Calculated properties

Calculations on AgAt6Au2Li3 (P31m, No. 157) with PET-MAD-S 1.6 (machine-learned potential) yield a highest phonon frequency at q = 0 for the cell used in the calculation of 266.9 cm-1 and a mixing energy relative to LiAgAt2 and LiAuAt2 in the P3m1 structure of -0.680 meV atom⁻¹. With PBEsol, we obtain for Ag2Cl3Na (Immm, No. 71) a V/N of 22.4 A^3/atom. With PBEsol, we obtain for Rb2Ga2SeTe3 (C2) a formation energy from the elements of -0.70 eV per atom. Calculations on cinnabar (HgS) (P3221) with HISS yield a calculated minimum direct band gap of 3.035 eV. Measurements on it find a band gap of 2.0 eV (hexagonal, 300 K). Calculations on AgAl2Ta (P4/mmm, No. 123) with LDA yield an electronic DOS in a window of about ±0.2 eV centered on the Fermi energy of 0.302 states/eV per atom and a Fermi-surface average of vF of 5.492 10⁵ m/s. Calculations on MgBi2O6 (P42/mnm) (-0.5% biaxial strain in the (001) plane) with HSE06 yield a V/N of 12.5 A^3/atom. Calculations on wurtzite BN (-1% (11-20) biaxial strain) with PBEsol yield a V/N of 5.8 A^3/atom. As measured, unstrained BN (F-43m) has a volume of 5.91 Å³/atom (diffraction). With HSEsol, we obtain for HfNb2Si6 (C222, No. 21) a V/N of 14.7 A^3/atom. Calculations on FeGaGe (F-43m, No. 216) with PBEsol yield an electronic DOS in a window of about ±0.2 eV centered on the Fermi energy of 0.836 states/eV per atom and a Fermi-surface average of vF of 4.256 10⁵ m/s. Calculations on NiW (Cmcm, No. 63) with HSE06 (remark: doubtful) yield a Fermi-surface average of vF of 4.708 10⁵ m/s. With MS0, we obtain for Pt4ScSr2YZn2 (C222, No. 21) an electronic DOS in a window of about ±0.4 eV centered on the Fermi energy of 0.518 states/eV per atom and a mixing energy relative to SrScPt2Zn and SrYPt2Zn in the I-4m2 structure of 2.855 meV atom⁻¹. With vdW-DF3-opt1, we obtain for SnTa3 (Pm-3n, No. 223) (-3.6% (001) biaxial strain) a calculated Eg of 0.00 eV. Experiment gives unstrained SnTa3 (A15, Pm-3n) a band gap of 0 eV (a metal, no gap). With MS-PBEl, we obtain for As2Si2TaTi (P4mm, No. 99) (at the lattice parameters of TaVSi2As2) an electronic DOS in a window of about ±0.2 eV centered on the Fermi energy of 0.251 states/eV per atom. Calculations on Al3BP3Sb (Amm2, No. 38) with TASK yield an effective mass of electrons of 0.37 m0. Calculations on CuAu-type CuGaTe2 with GW (G₀W₀@r2SCAN) (remark: doubtful) yield a calculated Eg of 0.45 eV. As measured, CuGaTe2 (chalcopyrite, I-42d) has a band gap of 1.24 eV (direct). Calculations on O5SeTi6 (P-62m, No. 189) with BEEF-vdW yield a formation energy from the elements of -2.02 eV per atom. Calculations on HfPt6Si4 (P-6m2, No. 187) with PBEsol yield an electronic DOS in a window of about ±0.4 eV centered on the Fermi energy of 0.319 states/eV per atom, a Hill shear modulus of 49.27 GPa, an aggregate Young's modulus Y (VRH) of 137.4 GPa, a C11 of 275.2 GPa, a C12 of 184.5 GPa and a C13 of 184.8 GPa. Calculations on AgBaCuO2 (C2/c, No. 15) with optB86b-vdW yield a hole effective mass mh* harmonically averaged over directions of 0.880 m0. Calculations on BaSrTe2 (R-3m, No. 166) (+3% [11-20] uniaxial strain) with PBEsol yield a lowest optical-branch frequency at the BZ center (negative for an imaginary mode) of 77.75 cm-1, an average high-frequency dielectric constant of 6.236 and a directionally averaged long-wavelength refractive index of 2.497. Calculations on antiperovskite Co3InN with vdW-DF-cx yield a calculated Eg of 0.00 eV. Calculations on AlB2Fe2 MAB phase with r2SCAN+rVV10 yield a net magnetization of 0.60 Bohr magnetons per atom. As measured, it has a saturation moment per atom of 0.5 μB (orthorhombic AlFe2B2 type, powder, SQUID magnetometry). With r2SCAN+D3(BJ)-ATM, we obtain for AlAs3BIn (Pmn2_1, No. 31) (at the lattice parameters of InAlBP3) a calculated minimum direct band gap of 0.356 eV. With r²SCAN, we obtain for BrCl4IK2S (I4, No. 79) a hole effective mass mh* harmonically averaged over directions of 1.295 m0, a highest phonon frequency at q = 0 for the cell used in the calculation of 332.3 cm-1 and a mixing energy relative to K2SCl4Br2 and K2SCl4I2 in the I4/m structure of 5.330 meV atom⁻¹. Calculations on NiPdPt2Si2 (P-4m2, No. 115) with WC (remark: doubtful: it includes the strain energy of another functional's geometry) yield a mixing energy relative to PtNiSi and PtPdSi in the P4/nmm structure of 20.39 meV atom⁻¹. With PBEsol, we obtain for AuSiY (P-62m, No. 189) a V/N of 19.0 A^3/atom. Experimentally, AuSiY (P63mc) has a volume of 20.03 Å³/atom (diffraction). With PET-OMAD-S (machine-learned potential), we obtain for F6LiV (C2/m, No. 12) (-2.4% [001] uniaxial strain) a strain energy Es of 0.666 meV atom⁻¹ and a uniaxial stress (tension positive) of -0.660 GPa. Calculations on HgPb3Te4 (C2/m, No. 12) with PBEsol yield a lowest optical-branch frequency at the BZ center (negative for an imaginary mode) of 17.57 cm-1. Calculations on FTl (P4/nmm, No. 129) (P = 2 GPa) with r2SCAN+rVV10+SOC yield a calculated minimum direct band gap of 3.004 eV. Calculations on AsCa2ClMg2Te2 (Imm2, No. 44) with HSE06 yield a calculated minimum direct band gap of 2.125 eV. With HSE06, we obtain for PdAu3Zn4 (P4/mmm) a calculated Eg of 0.00 eV. With PBEsol, we obtain for Sr2Lu2Cu2Se3S3 (Cm) a calculated Eg of 0.98 eV. With LDA, we obtain for CH2N4 (P1, No. 1) (P = 6 GPa) a V/N of 7.9 A^3/atom.